DFT results

compound	space group	system	method	remark	result	experiment
CsCl-type TlI	-	-	GGA-PBEsol	-	computed band gap 1.36 eV	TlI (Cmcm): band gap = 2.79 eV
pre-perovskite TiPbO3	-	+1% uniaxial deformation along [110]	GGA-PBE	-	mean electron mass 1.10 electron masses	-
Ni3PdSi4	Pm	-	GGA-PBE	doubtful: it includes the strain energy of another functional's geometry	energy of formation -0.46 eV per atom	-
hexagonal diamond Si	P63/mmc	-	GFN1-xTB (tight binding)	-	volume 22.0 Å³ per atom	Si (Fd-3m): volume = 20.02 Å³/atom (300 K, diffraction)